At the r2SCAN+rVV10 level, tetragonal K2ZnGeS4 (space group I-4) shows a magnetization M of 0.0 μ_B/atom.
At the HSE06+D3 level, BiBr3 (space group C2/m) shows an average volume per atom of 34 Å³ per atom. As measured, BiBr3 (C2/m) has a volume of 36.37 Å³/atom (diffraction).